Compound & Symmetry & Case & Method & Remark & Result & measured \\
\hline
Al2 As1 Ga6 P5 Sb2 & No. 6 & - & GFN1-xTB (tight binding) & - & cell volume per atom 23.5 A^3/atom & - \\
(001)-oriented B1 La1 N1 Ni1 surface & No. 129 & 14.9 Å film & PET-OMat-S (machine-learned potential) & - & surface energy σ 0.74 J/m² & - \\
Al3 As1 P2 & No. 119 & - & HSE06@PBE & - & computed energy gap 2.21 eV & - \\
Ga4 Na1 & - & slab model of the (100) surface, about 8 Å thick, with Al for the outermost Ga & optB88-vdW & - & vacuum work function 3.97 eV & - \\
Al6 As3 P1 Sb2 & No. 25 & V_{Sb}^0 defect (site 1 of 2), 24-atom cell & LDA & doubtful: the moment doesn't fit the electron count, so bands are partly filled on this k-mesh & total magnetic moment per cell 0.826 Bohr magnetons; maximum local spin moment 0.038 Bohr magnetons & - \\
(11-20)-oriented wurtzite GaP surface & - & 7.7 Å film & PBE & - & ionization potential (IP) 5.50 eV & GaP (F-43m): ionisation energy = 5.86 eV \\
SiGe3N4O2 & P1 & - & PBE & - & ε∞ (isotropic average) 3.935; static refractive index n(0) averaged over directions 1.984 & - \\
Ir1 Zr2 & No. 140 & Zr_{Ir}^0 defect, 24-atom cell, Zr-rich & SCAN & doubtful: it includes the strain energy of another functional's geometry & defect formation enthalpy ΔHf 1.02 eV & - \\
Al5 In2 P7 & No. 8 & - & PBE & - & computed widest gap in the density of states around EF 1.267 eV; computed HOMO-LUMO energy gap ΔEHL 1.267 eV & - \\
Al1 Ga1 In2 O6 & No. 146 & - & LDA & doubtful & hole eff. mass (directional harmonic avg.) 2.638 m₀ & - \\
P & No. 64 & As_{P} defect, 1 in 24 & PBE+D3(BJ) & - & DOS within ~0.4 eV of EF 0.075 states/eV per atom & - \\
Mo1 Te4 W1 & - & free-standing 2D crystal & HSE06 & - & conduction band minimum below the vacuum level 3.45 eV & - \\
Al1 Ga1 In2 Te4 & No. 156 & - & LDA & doubtful: the gap is so narrow that the bands may be inverted & hole eff. mass (directional harmonic avg.) 0.162 m₀ & - \\
Mg3 O5 Zn2 & - & slab model of the (100) surface, about 13 Å thick ({211} on the underlying cubic axes), with Sn for the outermost Zn & r2SCAN & - & computed energy gap 0.94 eV & - \\
Fe2 O6 Sc1 Ti1 & No. 146 & - & r2SCAN & not the ground state & magnetic moment per atom 0.90 μB per atom & - \\
CuPt-ordered InAlP2 & R3m & (11-20) surface, 8.0 Å film & PBEsol & - & conduction band minimum below the vacuum level 4.18 eV & - \\
α-quartz GeO2 & - & - & rigid-ion Morse (force field) & - & cell volume per atom 16.6 A^3/atom & volume = 13.53 Å³/atom (diffraction) \\
Co2 Ni1 Si6 & No. 164 & N_{i}^0 defect, 36-atom cell, from the pure elements & vdW-DF-cx & doubtful: it includes the strain energy of another functional's geometry & defect formation enthalpy ΔHf 1.25 eV & - \\
D019 Ti3Ga & P63/mmc & Pb substituting for Ga, 1 in 6 & r2SCAN+rVV10 & - & ΔE_sub 1.08 eV & - \\
Mn1 Ni2 & No. 139 & - & PBE & - & a-axis lattice constant 2.630 Å; c lattice constant 10.21 Å; ρ_calc 8.109 g/cm³; average nearest-neighbor distance 2.510 Å; shortest interatomic distance 2.501 Å & - \\
(0001)-oriented dhcp Al surface & - & 11.7 Å film & EAM (force field) & - & surface energy σ 0.85 J/m² & Al (phase not stated): mean surface energy = 1.08 J/m² (at melting point) \\
Hf1 N6 Zr5 & No. 12 & N_{i}^0 defect, 24-atom cell, from the pure elements & PET-OMat-S (machine-learned potential) & - & defect formation enthalpy ΔHf 2.96 eV & - \\
Na4BaS2I2 & P4/mmm & - & PET-OMat-S (machine-learned potential) & - & Hill-averaged shear modulus GH 8.35 GPa; modulus of elasticity (Hill average) 21.76 GPa; C11 33.78 GPa; C12 15.61 GPa; C13 11.25 GPa; C33 24.63 GPa & - \\
Ag1 Al2 Ga4 Hf4 Zn1 & No. 2 & - & PET-OMAD-S (machine-learned potential) & - & cell volume per atom 16.6 A^3/atom & - \\